At the HSE06 hybrid DFT level, K$_2$TeBr$_6$ (#87) shows a calculated lowest direct bandgap of 3.138 eV and a directionally averaged hole effective mass (harmonic mean) of 2.134 mₑ. At the evGW0@r2SCAN level, ZnGeS3 (R-3) shows a calculated lowest direct bandgap of 2.432 eV. At the HSE06 hybrid DFT level, Ca$_3$SO$_6$ (#148) (same cell size and shape as Ca$_3$SeO$_6$) shows a calculated lowest direct bandgap of 5.566 eV and a directionally averaged hole effective mass (harmonic mean) of 2.542 mₑ. According to HSE06@PBE, HgBr2 (Cmc21) has a calculated lowest direct bandgap of 3.339 eV. Experimentally, it has a band gap of 3.3 eV. According to HSE06 hybrid DFT, Zn2CdMg4STe6 (Cm) has a calculated lowest direct bandgap of 2.224 eV. According to DFT (PBEsol), beta-BeO (under biaxial strain of +1% in the (001) plane) has a calculated lowest direct bandgap of 6.958 eV. When unstrained BeO (P63mc) is measured, the band gap is 10.59 eV (ground-state structure, not zinc-blende; at Γ). According to HSE06 hybrid DFT, LuTaN$_2$O (#14) (same cell size and shape as LaTaN$_2$O) has a calculated lowest direct bandgap of 2.952 eV. According to HSE06 hybrid DFT, CaSeF$_6$ (#12) has a calculated lowest direct bandgap of 6.007 eV and a median of the optical transition energies of 10.14 eV. At the HSE06 hybrid DFT level, Cd$_4$SSe$_2$Te (#115) (uniaxial [001] strain of +0.5%) shows a calculated lowest direct bandgap of 1.337 eV, a strain energy of 0.033 meV per atom and an applied uniaxial stress (σ > 0 for tension) of 0.127 GPa. According to r2SCAN0, Cs2Rh2NiS4 (Cmme) has a calculated lowest direct bandgap of 1.232 eV. At the TASK level, Rb2NaLaF6 (I4/m) shows a calculated lowest direct bandgap of 8.698 eV. At the optB88-vdW level, Hf$_2$ZrSn$_2$Se$_{10}$ (#164) shows a calculated lowest direct bandgap of 1.038 eV. According to HSE06 hybrid DFT, ordered SnTe$_{0.125}$Se$_{0.875}$ (#8) has a calculated lowest direct bandgap of 1.349 eV. At the HSE06@PBE level, ordered Hf$_{0.75}$Zr$_{0.25}$O$_2$ (#115) shows a calculated lowest direct bandgap of 6.437 eV. According to SCAN0, SrLuCuS$_2$Se (#63) has a calculated lowest direct bandgap of 3.156 eV. According to DFT (PBEsol), MgGa$_2$SnN$_4$ (#25) (uniaxial [010] strain of -3.6%) has a calculated lowest direct bandgap of 0.521 eV.